Calculated properties

1. 2H-WSSe, atomically thin sheet, 2 layers: HSE06 (remark: doubtful) IP 4.73 eV
2. α-GeSe (space group No. 62), atomically thin sheet, 2 layers: HSE06@PBE IP 4.75 eV; vs experiment: GeSe (orthorhombic layered, Pnma): ionisation energy 5.48 eV (XPS)